First-principles data

Within PET-MAD-S 1.6 (machine-learned potential), B19 MoPt is found to have a formation energy of -0.34 eV atom⁻¹. Within PET-MAD-S 1.6 (machine-learned potential), monoclinic W6C5 (C2/m) is found to have a formation energy of 0.12 eV atom⁻¹. cotunnite-type CaH2 (Pnma) was studied in DFT (PBE), where its formation energy equals -0.56 eV atom⁻¹. When it is measured, the formation enthalpy is -186 kJ/mol, or -0.643 eV/atom (orthorhombic). tetragonal Pd4S (P-421c) was studied in DFT (PBEsol), where its formation energy equals -0.23 eV atom⁻¹. Experiment gives it a formation enthalpy of -67 kJ/mol (298 K). tetragonal Sr2HfZrO6 (I4/m) was studied in DFT (LDA), where its formation energy equals -3.73 eV atom⁻¹. CdZrO3 (R32) was studied in DFT (LDA) (remark: doubtful: it includes the strain energy of another functional's geometry), where its formation energy equals -2.68 eV atom⁻¹. orthorhombic InS was studied in DFT (LDA) (remark: doubtful: it includes the strain energy of another functional's geometry), where its formation energy equals -0.68 eV atom⁻¹. Experimentally, InS (Pnnm) has a formation enthalpy of -0.7157 eV/atom (298.15 K). trigonal Hf2TiSi3C6 (P31m) was studied in PW91 (remark: doubtful: it includes the strain energy of another functional's geometry), where its formation energy equals -0.14 eV atom⁻¹. Within DFT (PBEsol), C14 ScMn2 (P63/mmc) is found to have a formation energy of -0.18 eV atom⁻¹. Within DFT (PBE), orthorhombic Al2Ga2SbAs3 (Cmm2) is found to have a formation energy of -0.33 eV atom⁻¹. Within DFT (LDA), rhombohedral K2O6BrCl (R3m) is found to have a formation energy of -0.89 eV atom⁻¹. Within DFT (LDA), rhombohedral In3AlO6 (R3) is found to have a formation energy of -2.25 eV atom⁻¹. HfTiO4 (P21/m) was studied in RPBE, where its formation energy equals -3.11 eV atom⁻¹. Measurements on HfTiO4 (orthorhombic alpha-PbO2 type, disordered, Pbcn) find a formation enthalpy of -2034 kJ/mol, or -3.513 eV/atom (powder, 298 K, oxide-melt solution calorimetry with tabulated oxide enthalpies). Within MACE-MPA-0 (machine-learned potential), monoclinic Hf2WTiC4 (C2/m) is found to have a formation energy of -0.76 eV atom⁻¹. Within DFT (r2SCAN), monoclinic TiTa2VO8 (P2/m) (remark: doubtful: it includes the strain energy of another functional's geometry) is found to have a formation energy of -3.04 eV atom⁻¹. orthorhombic AlB2N3 (Cmc21) was studied in DFT (LDA) (remark: doubtful: it includes the strain energy of another functional's geometry), where its formation energy equals -1.71 eV atom⁻¹. triclinic Hf4AgZnAl4Ga2 (P-1) was studied in DFT (PBEsol), where its formation energy equals -0.42 eV atom⁻¹. Within MACE-MPA-0+D3(BJ) (machine-learned potential), wurtzite GaSb (P63mc) is found to have a formation energy of -0.12 eV atom⁻¹. Experiment gives GaSb (zincblende, F-43m) a formation enthalpy of -44 kJ/mol, or -0.228 eV/atom (298 K). A nanosheet of monoclinic ZrSnS4 (P2/m) (1 layer) was studied in optB88-vdW, where its formation energy equals -1.00 eV atom⁻¹. Within DFT (LDA), a sheet of 1T-PtSe2 (P-3m1) (1 layer) (remark: doubtful: it includes the strain energy of another functional's geometry) is found to have a formation energy of -0.22 eV atom⁻¹. rhombohedral GaBP2 (R3m) was studied in DFT (r2SCAN), where its formation energy equals -0.23 eV atom⁻¹. Within DFT (PBEsol), rhombohedral Au9Cd3Sn2Pb (R3) is found to have a formation energy of -0.10 eV atom⁻¹. Within MACE-MPA-0 (machine-learned potential), monoclinic AgCu2Al3O6 (C2/m) is found to have a formation energy of -2.16 eV atom⁻¹. monoclinic CoNiBr4 (C2/m) was studied in AM05 (remark: doubtful: it includes the strain energy of another functional's geometry), where its formation energy equals -0.32 eV atom⁻¹. monoclinic Ta2Nb2AsP3 (Cm) was studied in DFT (r2SCAN) (remark: doubtful: it includes the strain energy of another functional's geometry), where its formation energy equals -0.97 eV atom⁻¹. Within optB86b-vdW, tetragonal SnGe (I-4m2) (remark: doubtful: it includes the strain energy of another functional's geometry) is found to have a formation energy of 0.07 eV atom⁻¹. Within MACE-MPA-0 (machine-learned potential), tetragonal YSc2N3 (P4/mmm) is found to have a formation energy of -1.82 eV atom⁻¹. Within WC, cubic Ni7Ag (Fm-3m) (remark: doubtful: it includes the strain energy of another functional's geometry) is found to have a formation energy of 0.15 eV atom⁻¹. Within rSCAN, chalcopyrite AgAlS2 (I-42d) (remark: doubtful: it includes the strain energy of another functional's geometry) is found to have a formation energy of -0.93 eV atom⁻¹. alpha-cristobalite SiO2 was studied in DFT (PBEsol), where its formation energy equals -2.88 eV atom⁻¹. Experiment gives it a formation enthalpy of -907.8 kJ/mol, or -3.136 eV/atom (alpha cristobalite, 298 K). Within PET-OMAD-S (machine-learned potential), TiW2 (Fmmm) is found to have a formation energy of -0.03 eV atom⁻¹. NiGe (Pmmn) was studied in PET-OMat-S (machine-learned potential), where its formation energy equals -0.21 eV atom⁻¹.